Simulation summary

ordered Mg0.875Zn0.125O [Pmmm, orthorhombic], nitrogen dopant on an oxygen site (site 1 of 4), substitution level 1/16; r2SCAN0 (remark: doubtful: the run may have ended in a false, metastable or unconverged electronic or spin state); computed widest DOS gap near the Fermi level EF 3.759 eV; computed energy separation between the highest filled and lowest empty states 1.018 eV; largest atomic spin magnetic moment 0.575 μB
trizinc divanadate [Cmce, orthorhombic], gold dopant on a zinc site (site 2 of 2), substitution level 1/6; r2SCAN+D3(BJ)-ATM (remark: doubtful); computed widest DOS gap near the Fermi level EF 0.797 eV; vs measured: undoped Zn3V2O8 (Cmce): band gap = 2.96 eV (powder, UV-vis absorption edge with integrating sphere)
HC2N3 [Cmc2_1, orthorhombic], neutral hydrogen vacancy, 48-atom supercell; HSE06; computed widest DOS gap near the Fermi level EF 3.610 eV; computed energy separation between the highest filled and lowest empty states 2.318 eV; total spin moment ms of the cell 1 μB; largest atomic spin magnetic moment 0.510 μB
Ga5AlPAs5 [Cm, monoclinic]; r2SCAN+SOC; computed widest DOS gap near the Fermi level EF 1.227 eV; computed energy separation between the highest filled and lowest empty states 1.227 eV
LaScO3 [P-6m2]; LDA; computed widest DOS gap near the Fermi level EF 1.377 eV; computed energy separation between the highest filled and lowest empty states 1.377 eV; vs measured: LaScO3 (Pnma): band gap = 6.0 eV (onset of optical conductivity)
orthorhombic beryllium silicon nitride, chlorine dopant on a nitrogen site (site 1 of 2), Cl doping level: 12.5%; DD-r2SCANH; computed widest DOS gap near the Fermi level EF 3.330 eV; computed energy separation between the highest filled and lowest empty states 3.330 eV
Rb2K2OBr2 [I4/mmm], neutral K-on-Rb antisite, 35-atom cell; HSE06; computed widest DOS gap near the Fermi level EF 2.123 eV; computed energy separation between the highest filled and lowest empty states 2.123 eV
barium zirconium oxide [I4/mcm, tetragonal], yttrium dopant on a barium site, substitution level 1/8; vdW-DF3-opt1; computed widest DOS gap near the Fermi level EF 3.399 eV; computed energy separation between the highest filled and lowest empty states 0.000 eV; vs measured: undoped BaZrO3 (perovskite, Pm-3m): band gap = 5.0 eV (powder, optical spectroscopy)
K2ScBiTe4 [P2/m, monoclinic], lead dopant on a bismuth site, substitution level 1/4; r2SCAN; computed widest DOS gap near the Fermi level EF 1.582 eV; computed energy separation between the highest filled and lowest empty states 0.000 eV
In2Al5As7 [R3m, rhombohedral]; HSE06; computed widest DOS gap near the Fermi level EF 1.733 eV; computed energy separation between the highest filled and lowest empty states 1.733 eV
Lu2MnSe4 [I4_1/amd, tetragonal]; HSE06; computed widest DOS gap near the Fermi level EF 1.753 eV; computed energy separation between the highest filled and lowest empty states 1.753 eV; largest atomic spin magnetic moment 4.588 μB
GaAl5P5As [P3m1]; HSE06; computed widest DOS gap near the Fermi level EF 1.935 eV; computed energy separation between the highest filled and lowest empty states 1.935 eV
Ga2NP [Cm, monoclinic], neutral lithium interstitial, 24-atom supercell; HSE06; computed widest DOS gap near the Fermi level EF 0.632 eV; computed energy separation between the highest filled and lowest empty states 0.000 eV
orthorhombic calcium metagermanate perovskite, sodium dopant on a calcium site, substitution level 1/8; r2SCAN; computed widest DOS gap near the Fermi level EF 2.809 eV; computed energy separation between the highest filled and lowest empty states 0.000 eV
Rb4TlF5 [I4, tetragonal], neutral fluorine vacancy (6-fold site), 40-atom supercell; DSH; computed widest DOS gap near the Fermi level EF 4.194 eV; computed energy separation between the highest filled and lowest empty states 3.092 eV; total spin moment ms of the cell 1 μB; largest atomic spin magnetic moment 0.100 μB
MgZn2S2Se [Cm], Cl substituting for S (next to 1 Mg and 3 Zn), 1 in 12; r2SCAN+D3(BJ); computed widest DOS gap near the Fermi level EF 2.688 eV; computed energy separation between the highest filled and lowest empty states 0.000 eV